Computed values

crystal; space group; functional; bulk modulus [GPa]; experiment
In2Al2GeTe4; C2; r2SCAN+rVV10; 35; -
Au2 Hf1; P6_222, No. 180; DFT (r2SCAN); 164; -
MgTe; Fm-3m; r2SCAN+rVV10; 52; -
CaMgMn2O4; R-3m; DFT (r2SCAN); 149; -
Ag2Sn2Ge3P6; I-42m; DFT (r2SCAN); 54; -
Be1 O4 Se1; I-4, No. 82; r2SCAN+rVV10; 36; -
V2O5; C2/m; r2SCAN+U+rVV10; 77; V2O5 (Pmmn): bulk modulus 50 GPa
B3 N1 Zr3; R-3m, No. 166; DFT (r2SCAN); 217; -
Ge9 Pd25; P-3, No. 147; DFT (r2SCAN); 170; -
SrNiAl2; Cmcm; DFT (r2SCAN); 60; -
Sc3Ge2Se3; I4/mmm; DFT (r2SCAN); 82; -
Mo1 O1; P4_2/mmc, No. 131; r2SCAN+U; 118; -
Hf1 O4 Zr1; Pmma, No. 51; DFT (r2SCAN); 190; -
N7 Y2 Zr6; Fm-3m, No. 225; DFT-PBEsol; 214; -
As1 In2 P1 Sr1; P2_1/m, No. 11; r2SCAN+rVV10; 46; -
Ti6Ni16Ge7; Fm-3m; DFT (r2SCAN); 197; -
Ge2 La2 Te1; R-3m, No. 166; r2SCAN+rVV10; 63; -
Rb3KBa2Cu2; P3m1; DFT (r2SCAN); 7; -
Ac3 Nb1 O7; Cmm2, No. 35; DFT (r2SCAN); 126; -
NiBe2Al4; Cmcm; DFT (r2SCAN); 120; -
F5 Pd1 Tl1; P2_12_12_1, No. 19; DFT (r2SCAN); 22; -
Ag1 Cu1 O2; P2/m, No. 10; r2SCAN+U; 127; Ag1 Cu1 O2 (C2/m): bulk modulus 118.2 GPa (high-pressure X-ray powder diffraction to 36 GPa)
CdIn2SnP4; I-42m; DFT (r2SCAN); 67; -
L21 Co2MnSn; -; DFT (r2SCAN); 173; -
ScWB4; Pbam; DFT (r2SCAN); 239; -
C1 N3 Ta4; Pm-3m, No. 221; DFT (r2SCAN); 351; -
Ag2 Ge1 Mg1 Te4; R-3m, No. 166; r2SCAN+rVV10; 61; -
Ca2 Cu5 O10 Tm2; P2_1/c, No. 14; r2SCAN+U; 140; -
Pd1 Ti4; I4/mmm, No. 139; DFT (r2SCAN); 126; -
Mg4 O5 V1; I4/m, No. 87; r2SCAN+U; 171; -
Be1 Mg1 S2; I-42d, No. 122; r2SCAN+rVV10; 77; -
Mo1 O3; Pc, No. 7; r2SCAN+U; 35; -